First-principles data

Calculations on CoRuSi2 (P4/mmm) with LDA yield a bulk elastic modulus of 266 GPa.
Calculations on FeSSe (P2/m) (1:1 superlattice) with PET-OMat-S (machine-learned potential) yield a bulk elastic modulus of 126 GPa.
With EAM (force field), we obtain for Ag3Pt (Pmmm) a bulk elastic modulus of 135 GPa.
With PET-OMAD-S (machine-learned potential), we obtain for sperrylite (As2Pt) a bulk elastic modulus of 143 GPa. Measurements on it find a bulk modulus of 224 GPa (cubic pyrite, powder, synchrotron X-ray diffraction in diamond anvil cell).
With PET-OMAD-S (machine-learned potential), we obtain for As2Pd (Pa-3) a bulk elastic modulus of 119 GPa.
With PBEsol, we obtain for C2MoTaW (R3m) a bulk elastic modulus of 313 GPa.
With PBEsol, we obtain for AlGaN2 (P4/mmm) (-0.75% strain applied along the [110] axis) a bulk elastic modulus of 252 GPa.
With PET-OMAD-S (machine-learned potential), we obtain for Ag2Ge2Sr (I4/mmm) a bulk elastic modulus of 67 GPa.
With PBEsol, we obtain for RuC2 (Pmmn) a bulk elastic modulus of 182 GPa.
Calculations on Hg2Te3Zn (I-4m2) with Stillinger-Weber (force field) yield a bulk elastic modulus of 46 GPa.
Calculations on PtSb (P6_3/mmc) (in the unit cell of NiSb) with MACE-MPA-0 (machine-learned potential) yield a bulk elastic modulus of 296 GPa.
Calculations on AlCu2Pt (I-4m2) with PBEsol yield a bulk elastic modulus of 187 GPa.
Calculations on rock-salt KBr (Fm-3m) (at 1.5 GPa) with PET-OMAD-S (machine-learned potential) yield a bulk elastic modulus of 22 GPa. As measured, KBr (NaCl structure, Fm-3m) at ambient pressure has a bulk modulus of 14.8 GPa (298 K, adiabatic).
With MACE-MPA-0 (machine-learned potential), we obtain for AgCu2Ni (I4/mmm) a bulk elastic modulus of 130 GPa.
Calculations on AsGa4N3 (P-43m) with PBEsol yield a bulk elastic modulus of 136 GPa.
Calculations on rock-salt SSc (Fm-3m) with PBEsol yield a bulk elastic modulus of 111 GPa.
Calculations on CuTlTe2 (I-42d) with PET-OMAD-S (machine-learned potential) yield a bulk elastic modulus of 45 GPa.
With PBEsol, we obtain for AlMoRu2 (P4/mmm) a bulk elastic modulus of 265 GPa.
With r2SCAN, we obtain for AlCuTi2 (P4/mmm) a bulk elastic modulus of 130 GPa.
With PET-OMat-S (machine-learned potential), we obtain for Ti3W5 (R32) a bulk elastic modulus of 215 GPa.
Calculations on HfPtSi (Pnma) with PBEsol yield a bulk elastic modulus of 210 GPa.
Calculations on BGaNP (P3m1) (+3.6% (0001) biaxial strain) with PBEsol yield a bulk elastic modulus of 127 GPa.
With PBEsol, we obtain for vacancy-ordered double perovskite Cl6Cs2W a bulk elastic modulus of 12 GPa.
With PET-OMAD-S (machine-learned potential), we obtain for Bi2CaMg2 (P-3m1) (at a pressure of 1 GPa) a bulk elastic modulus of 41 GPa. Experiment gives Bi2CaMg2 (P-3m1) at ambient pressure a bulk modulus of 36 GPa (resonant ultrasound spectroscopy).
With PBEsol, we obtain for Be2C (Fm-3m) (+1.6% (001) biaxial strain) a bulk elastic modulus of 186 GPa.
Calculations on ilmenite-type MgO3Sn with PET-OMAD-S (machine-learned potential) yield a bulk elastic modulus of 148 GPa.
Calculations on Cu2NbTi (Pmmm) with PET-OMat-S (machine-learned potential) yield a bulk elastic modulus of 135 GPa.
Calculations on Ta (Im-3m) with PET-OMat-S (machine-learned potential) yield a bulk elastic modulus of 187 GPa. When it is measured, the bulk modulus is 192 GPa (bcc).
With PET-OMAD-S (machine-learned potential), we obtain for scheelite O4SrW (I4_1/a) a bulk elastic modulus of 69 GPa. When it is measured, the bulk modulus is 64 GPa.
Calculations on In2Si2O7 (C2/m) with PET-OMAD-S (machine-learned potential) yield a bulk elastic modulus of 158 GPa.
Calculations on CaGeLi2O4 (I-42m) (+1.5% (001) biaxial strain) with PBEsol yield a bulk elastic modulus of 87 GPa.
Calculations on Si-II with PBEsol yield a bulk elastic modulus of 116 GPa. In the lab, Si (cubic diamond, Fd-3m) shows a bulk modulus of 98 GPa (298 K).